{"compound": "A15 Cr3Ge", "method": "r2SCAN", "DOS near EF (about ±0.4 eV) [states/eV per atom]": 0.725}
{"compound": "HfZrMoN3", "space_group": "P63mc, hexagonal", "method": "vdW-DF3-opt2", "DOS near EF (about ±0.4 eV) [states/eV per atom]": 0.467}
{"compound": "YbPdPb", "space_group": "P-62m, hexagonal", "method": "HSE06", "DOS near EF (about ±0.4 eV) [states/eV per atom]": 0.438}
{"compound": "CsCl-type FeAl", "method": "r²SCAN+rVV10", "DOS near EF (about ±0.4 eV) [states/eV per atom]": 1.026, "DOS spin polarization near EF [%]": -79.18, "maximum atom-resolved spin moment [Bohr magnetons]": 0.870, "observed": "ordered moment 0 μB (for Fe)"}
{"compound": "HfTa3C2", "space_group": "P-3m1", "system": "Na substituting for Hf, 25% Na", "method": "HISS", "DOS near EF (about ±0.4 eV) [states/eV per atom]": 0.363}
{"compound": "MnFe3Ni3", "space_group": "R3m, rhombohedral", "method": "vdW-DF2", "DOS near EF (about ±0.4 eV) [states/eV per atom]": 1.495, "DOS spin polarization near EF [%]": -16.01, "maximum atom-resolved spin moment [Bohr magnetons]": 1.712}
{"compound": "Pb2TiNbO6", "space_group": "P4/mmm, tetragonal", "method": "HSE06", "DOS near EF (about ±0.4 eV) [states/eV per atom]": 0.226}
{"compound": "MgSc4Ir2Cu", "space_group": "R-3m, rhombohedral", "method": "HISS", "DOS near EF (about ±0.4 eV) [states/eV per atom]": 0.503}
{"compound": "CoNi2", "space_group": "Immm, orthorhombic", "system": "neutral nickel vacancy, simulation box of 27 atoms", "method": "r²SCAN+rVV10", "DOS near EF (about ±0.4 eV) [states/eV per atom]": 0.908, "DOS spin polarization near EF [%]": -69.53, "total spin magnetic moment of the cell [Bohr magnetons]": 29.5, "maximum atom-resolved spin moment [Bohr magnetons]": 2.101}
{"compound": "Y2C electride", "space_group": "R-3m", "system": "neutral C vacancy, 36-atom cell", "method": "PBEsol", "DOS near EF (about ±0.4 eV) [states/eV per atom]": 0.872}
{"compound": "CoPtNi3Al3", "space_group": "Pm", "method": "r²SCAN+rVV10", "DOS near EF (about ±0.4 eV) [states/eV per atom]": 0.575}
{"compound": "MgLa2FeO6", "space_group": "R-3, rhombohedral", "method": "r2SCAN", "DOS near EF (about ±0.4 eV) [states/eV per atom]": 0.231, "DOS spin polarization near EF [%]": 93.86, "maximum atom-resolved spin moment [Bohr magnetons]": 3.377}
{"compound": "Hf2Mo3Cr", "space_group": "R-3m", "system": "Fe substituting for Cr, 1 in 4", "method": "HSE06", "DOS near EF (about ±0.4 eV) [states/eV per atom]": 0.543, "DOS spin polarization near EF [%]": 10.84, "total spin magnetic moment of the cell [Bohr magnetons]": 6.312, "maximum atom-resolved spin moment [Bohr magnetons]": 3.183}
{"compound": "A15 Nb3Al", "system": "aluminum-site gold, substituted fraction x = 1/8", "method": "PBEsol", "DOS near EF (about ±0.4 eV) [states/eV per atom]": 1.188}
{"compound": "LaNi2Si2", "space_group": "P4/nmm", "system": "neutral La vacancy, 30-atom cell", "method": "PBEsol", "DOS near EF (about ±0.4 eV) [states/eV per atom]": 0.621}
{"compound": "Y3Co2Sn3", "space_group": "P-1, triclinic", "method": "LDA", "DOS near EF (about ±0.4 eV) [states/eV per atom]": 0.686}